Calculations on monoclinic Ru2SnSeS2 [#7] (+3% uniaxial strain along [010]) with PET-MAD-S 1.6 (machine-learned potential) yield a volume per atom of 18 Å^3/atom. Calculations on trigonal SnGeSi [#156] with PBE yield a volume per atom of 27 Å^3/atom. With PBEsol, we obtain for SiGe3 [P-6m2] (+2% uniaxial strain along [1-100]) a volume per atom of 22 Å^3/atom. With PBEsol, we obtain for BaSrZr2O6 [P4/mmm] (+1.6% uniaxial strain along [100]) a volume per atom of 15 Å^3/atom. With PET-OMat-S (machine-learned potential), we obtain for rhombohedral K3NaCrCl6 [#166] a volume per atom of 30 Å^3/atom. Calculations on gamma′-Fe4C [#221] (+1.5% uniaxial strain along [111]) with SevenNet-l3i5 (machine-learned potential) yield a volume per atom of 11 Å^3/atom. Calculations on tetragonal TaZr2P3 [#139] with PBEsol yield a volume per atom of 17 Å^3/atom. With PBEsol, we obtain for tetragonal Hf3ZrO8 [#111] a volume per atom of 11 Å^3/atom. Calculations on tetragonal elemental iron [#139] (-1% biaxial strain in the (100) plane) with PET-OMat-S (machine-learned potential) yield a volume per atom of 10 Å^3/atom. In experiments on unstrained Fe (Im-3m), the volume is 11.70 Å³/atom (8 K, diffraction). With PBEsol, we obtain for trigonal ScCu2AlO4 [#164] a volume per atom of 11 Å^3/atom. Calculations on NiCu [Cmmm] with WC yield a volume per atom of 11 Å^3/atom. Calculations on wurtzite LiF [P63mc] with WC yield a volume per atom of 10 Å^3/atom. In experiments on LiF (Fm-3m), the volume is 8.17 Å³/atom (diffraction). With r2SCAN, we obtain for V3GeN [Cmcm] (at 10 GPa) a volume per atom of 11 Å^3/atom. Calculations on monoclinic Pd4GeSi3 [#6] with PET-OMat-S (machine-learned potential) yield a volume per atom of 15 Å^3/atom. With PBEsol, we obtain for rhombohedral BaAg2Ga [#166] (+1.5% biaxial strain in the (0001) plane) a volume per atom of 26 Å^3/atom. With MACE-MPA-0 (machine-learned potential), we obtain for tetragonal LuYAl2O6 [#123] (at 4 GPa) a volume per atom of 10 Å^3/atom. Calculations on orthorhombic Rb2MnS2 [#72] with r2SCAN (remark: not the ground state) yield a volume per atom of 30 Å^3/atom. In experiments on it, the volume is 29.44 Å³/atom (diffraction). Calculations on trigonal CdCuO2 [#156] (+2.4% uniaxial strain along [0001]) with LDA (remark: doubtful) yield a volume per atom of 13 Å^3/atom. Calculations on monoclinic BiSb3Te6 [#6] (-2% uniaxial strain along [010]) with PBE+D3(BJ) yield a volume per atom of 32 Å^3/atom. Calculations on LaHg5 [P6/mmm] with PBE yield a volume per atom of 27 Å^3/atom. With CHGNet 0.3.0 (machine-learned potential), we obtain for tetragonal GaAl3N4 [#115] a volume per atom of 11 Å^3/atom. With PBE, we obtain for tetragonal InNaS [#123] a volume per atom of 28 Å^3/atom. With PET-MAD-S 1.6 (machine-learned potential), we obtain for SnSiC2 [P-4m2] (-0.8% uniaxial strain along [100]) a volume per atom of 13 Å^3/atom. Calculations on monoclinic PtNi3SiGe3 [#6] with PBEsol yield a volume per atom of 14 Å^3/atom. With PBE, we obtain for HgZnSe2 [P3m1] (+2% biaxial strain in the (0001) plane) a volume per atom of 28 Å^3/atom. With GFN1-xTB (tight binding), we obtain for fcc wolfram a volume per atom of 17 Å^3/atom. As measured, W (Im-3m) has a volume of 15.85 Å³/atom (diffraction). With PET-OMat-S (machine-learned potential), we obtain for Ga4AlAs5 [I-4] (-1.6% biaxial strain in the (001) plane) a volume per atom of 23 Å^3/atom. Calculations on platinum with GFN1-xTB (tight binding) yield a volume per atom of 17 Å^3/atom. Experiment gives Pt (Fm-3m) a volume of 15.08 Å³/atom (diffraction). With PBE, we obtain for orthorhombic TiNiSi (+1.5% biaxial strain in the (100) plane) a volume per atom of 13 Å^3/atom. When unstrained TiNiSi (Pnma) is measured, the volume is 13.19 Å³/atom (diffraction). Calculations on Ti4Nb2C3N3 [Pm] (-0.8% biaxial strain in the (001) plane) with r2SCAN yield a volume per atom of 10 Å^3/atom. With AM05, we obtain for hexagonal AuZn3 [#187] a volume per atom of 15 Å^3/atom. Measurements on AuZn3 (Pm-3n) find a volume of 15.43 Å³/atom (diffraction). Calculations on orthorhombic HfSnS4 [#65] (at 0.5 GPa) with PBEsol yield a volume per atom of 23 Å^3/atom.